DFT results

SnWS3Se (P3m1), +2% biaxial strain parallel to (0001), zero out-of-plane strain by HSE03 (remark: doubtful: the gap is so narrow that the bands may be crossed or inverted) => theoretical smallest direct gap 1.250 eV
Si2GeO6 (C222), +2% biaxial strain in the (001) plane, other dimensions held by HSE06@PBE => theoretical smallest direct gap 6.496 eV
Al3B5N8 (Pmm2), at 2 GPa by rev-vdW-DF2 => theoretical smallest direct gap 3.609 eV
2H-SiC (P63mc), -0.75% biaxial strain in the (10-10) plane by GW (G₀W₀@PBEsol) => theoretical smallest direct gap 4.959 eV; vs experimental value: unstrained SiC (cubic, F-43m): smallest direct gap 6.0 eV (300 K)
low clinoenstatite magnesium metasilicate, [010]–[001] shear strain: +2.25% by HSE06@PBE => theoretical smallest direct gap 6.490 eV; vs experimental value: unstrained MgSiO3 (enstatite, Pbca): band gap 8.8 eV (300 K, normal-incidence specular reflectance)
Mg2ZnO3 (I4/mmm), [001]–[110] shear strain: +3% by HSE06@PBE => theoretical smallest direct gap 4.982 eV
SnSSe, 2D sheet, +3% in-plane biaxial strain by PBE+D3(BJ) => theoretical smallest direct gap 1.077 eV
LaCuOTe (P4/nmm) by PBE0 => theoretical smallest direct gap 2.907 eV; vs experimental value: band gap 2.31 eV (298 K, bulk sample)
Rb6BiAs (P4/mmm), at 6 GPa by DFT-PBE => theoretical smallest direct gap 0.917 eV
CuAu-ordered GaAlN2 (P-4m2), -1.5% biaxial strain in the (110) plane, other dimensions held by PBE+D3 => theoretical smallest direct gap 2.847 eV
K2CdSe2O6 (R-3m), +1% biaxial strain in the (0001) plane by HSE06@PBE => theoretical smallest direct gap 5.205 eV
calcite-type zinc(II) carbonate by RPBE => theoretical smallest direct gap 4.707 eV
h-BN-type magnesium monoxide, P63/mmc starting geometry by DFT (LDA) => theoretical smallest direct gap 3.482 eV; vs experimental value: MgO (Fm-3m): band gap 7.7 eV (approximate)
CaIn2Se4 (I-42m) by LAK => theoretical smallest direct gap 1.749 eV
Ga3AlN4 (Cm), +2% biaxial strain in the (001) plane by DFT-PBE => theoretical smallest direct gap 1.778 eV; vs experimental value: Ga3AlN4 (alloy, P63mc): band gap 3.95 eV (film, 106 nm, 300 K, spectroscopic ellipsometry)
Ga3Al3PAs5 (P3m1) by PBE+D3 => theoretical smallest direct gap 1.194 eV
MgHfTa2O8 (C2), under uniaxial strain of +1% in the [001] direction by HSE06@PBE => theoretical smallest direct gap 5.780 eV
Al8As7Sb (Pm), +2.4% uniaxial deformation along [010], cell otherwise fixed by DFT-PBEsol => theoretical smallest direct gap 1.129 eV
tetragonal germanium(IV) oxide, at 16 GPa by GW (G₀W₀@PBE) => theoretical smallest direct gap 5.041 eV; vs experimental value: GeO2 (rutile, P42/mnm) at ambient pressure: band gap 4.68 eV (10 K, optical absorption)
hafnium zirconate (Pc), -0.5% (001) biaxial strain by GLLB-SC => theoretical smallest direct gap 7.433 eV
zirconium chloride (P2/c), [010]–[001] shear strain: +0.75% by HSE06@PBE => theoretical smallest direct gap 5.196 eV
Sn4SSeTe2 (Pm), +1.6% biaxial strain in the (001) plane, other dimensions held by GLLB-SC => theoretical smallest direct gap 1.391 eV
LaTa3O9 (C2/m), under uniaxial strain of +2% in the [010] direction by PBE0@PBE => theoretical smallest direct gap 4.992 eV
Ge3Si3N8 (C2), +2% biaxial strain parallel to (010), zero out-of-plane strain by PBE0@PBE => theoretical smallest direct gap 4.854 eV